Simulation summary

Calculations on ScAlN2 [R-3m] (+3% uniaxial strain along [11-20]) with r²SCAN yield an atomic volume of 10.0 Å3/atom.

Calculations on Ga₆N₅P [P3m1] with GGA-PBEsol yield a mass per unit volume of 5.705 g/cc, an average distance from each atom to its closest neighbor of 1.979 Å, a lattice constant a of 3.272 Å, a c-axis length of 16.30 Å and a first-shell ⟨d⟩ at the Ga site of 1.976 Å.

With GGA-PBEsol, we obtain for Zr₃Se [P6₃22] (remark: without LO-TO splitting) a maximum zone-center phonon frequency (no LO-TO splitting) of 311 cm⁻¹.

With LDA, we obtain for RuNiAl2 [Cmmm] (+3% uniaxial strain along [100]) a calculated energy gap of 0.00 eV.

With GGA-PBE, we obtain for ZnRu₂Sr₆O₁₂ [C2/m] ((001)-plane biaxial strain: +0.75%) a lattice constant a of 16.80 Å, a b of 5.594 Å, a c-axis length of 6.950 Å, a mass per unit volume of 5.472 g/cc, an average distance from each atom to its closest neighbor of 2.119 Å and a smallest first-neighbour distance of zinc of 2.091 Å.

Calculations on monoclinic sodium hydroxide (-1.5% [010] uniaxial strain) with GGA-PBEsol yield an atomic volume of 10.4 Å3/atom. In experiments on unstrained NaOH (P21/m), the volume is 10.98 Å³/atom (diffraction).

Calculations on zinc metastannate [Ibam] with MACE-MPA-0 (machine-learned potential) yield an atomic volume of 18.2 Å3/atom.

Calculations on Ge₂BiSbTeSe₄ [Cm] ((100)-plane biaxial strain: -3.6%) with GGA-PBE (remark: doubtful) yield a ΔE vs. the undeformed cell of 20.09 meV per atom.

Calculations on ordered SnS₁.₅Se₀.₅ [P3m1] (same cell size and shape as W₂S₃Se) with r2SCAN+rVV10 yield an electronic density of states near the Fermi level (within about 0.2 eV) of 0.431 states/eV per atom.

With GGA-PBEsol, we obtain for W2Mo3N5 [P-6m2] (+0.8% biaxial strain in the (0001) plane) a lattice constant a of 2.868 Å, a c-axis length of 14.19 Å, a mass per unit volume of 11.92 g/cc, an average distance from each atom to its closest neighbor of 2.165 Å, a smallest first-neighbour distance of nitrogen of 2.150 Å and a largest N–ligand distance in the first coordination shell of 2.218 Å.

Calculations on AlCuPt [P3m1] with GGA-PBE yield an in-plane ρ_0 × λ (⊥ c) of 8.665 10⁻¹⁶ Ω m² and a c-axis resistivity scaling figure of merit (ρ_0λ) of 8.114 10⁻¹⁶ Ω m².

Calculations on AlCu₂ScO₄ [P312] with GGA-PBE (remark: doubtful: it includes the strain energy of another functional's geometry) yield an enthalpy of formation of -2.16 eV/atom.

With GGA-PBEsol, we obtain for AlGa₃In₂N₆ [Cm] ((100)-plane biaxial strain: +0.75%) a lattice constant a of 17.11 Å, a b of 3.301 Å, a c-axis length of 5.715 Å, a mass per unit volume of 6.000 g/cc, an average distance from each atom to its closest neighbor of 1.953 Å and a smallest first-neighbour distance of indium of 2.090 Å.

Calculations on ordered W₀.₅Mo₀.₅O₃ [P4mm] (at 3 gigapascals) with GGA-PBE yield an atomic volume of 14.0 Å3/atom.

Calculations on ordered Si₀.₅Ge₀.₅ [I4̄m2] with r²SCAN yield an enthalpy of formation of 0.45 eV/atom.

With LDA, we obtain for silica [C2] ((001)-plane biaxial strain: -2%) a ΔE vs. the undeformed cell of 4.056 meV per atom and an average in-plane stress (tensile positive) of -1.962 GPa.

With r²SCAN, we obtain for a nanosheet of SnSSe a calculated energy gap of 0.42 eV.

With GGA-PBEsol, we obtain for ordered SrHf₀.₅Ti₀.₅O₃ [Amm2] ((001)-plane biaxial strain: -1.5%) (remark: doubtful) a hole conductivity effective mass (directional harmonic mean) of 1.415 m_0.

With GGA-PBEsol, we obtain for Sn2PbSiO8 [I-4m2] a calculated E_g (direct) of 0.210 eV.

Calculations on strontium disilicide [P3̄m1] with r²SCAN (remark: doubtful) yield a Fermi-surface average of v_F of 6.461 10⁵ m/s.

Calculations on a nanosheet of MoHfSe₂Te₂ with GGA-PBE (remark: doubtful) yield a work function Φ of 5.00 eV.

Calculations on Sc₂YN₃ [P3̄m1] (ε = +1.6% along [11̄00], all other strain components zero) with HSE06 (remark: doubtful: the step to a band edge, which was taken from another method's bands, may not hold here) yield a calculated energy gap of 0.90 eV.

Calculations on MgHg₂SeTe₂ [I4̄m2] with SevenNet-l3i5 (machine-learned potential) yield a wavenumber of the lowest-lying optical phonon at the Brillouin zone centre (negative if imaginary) of 24.52 cm⁻¹.

Calculations on Ag₉InGeBi [P3m1] with PET-OMAD-S (machine-learned potential) yield an elastic stiffness coefficient c44 of 15.27 GPa.

With PET-OMat-S (machine-learned potential), we obtain for Fe₆CoPt [R3̄m] an atomic volume of 12.3 Å3/atom.

With RPBE, we obtain for a nanosheet of hafnium disulfide (uniaxial ε = -1% along the shortest lattice translation) an IP of 6.36 eV.

With GGA-PBE, we obtain for ordered Mg₀.₅Cd₀.₅SnO₃ [R3] a calculated energy gap of 1.69 eV.

With GGA-PBEsol, we obtain for rock-salt AgCl [Fm-3m] (+0.8% biaxial strain in the (111) plane) an atomic volume of 20.2 Å3/atom. As measured, unstrained AgCl (Fm-3m) has a volume of 21.33 Å³/atom (diffraction).

Calculations on Zr₂CN [C2/m] with r²SCAN yield an enthalpy of formation of -1.59 eV/atom.

With r2SCAN+SOC, we obtain for AgPtNb₃W₃ [Pmmm] (same cell size and shape as W₃Mo₃PtAg) an electronic density of states near the Fermi level (within about 0.2 eV) of 0.923 states/eV per atom.

Calculations on Cr₃B₄ [Immm] with GGA-PBEsol yield a largest B–ligand distance in the first coordination shell of 1.746 Å.

With GGA-PBE, we obtain for L10 MnPd [P4/mmm] an atomic volume of 14.8 Å3/atom. When it is measured, the volume is 14.84 Å³/atom (diffraction).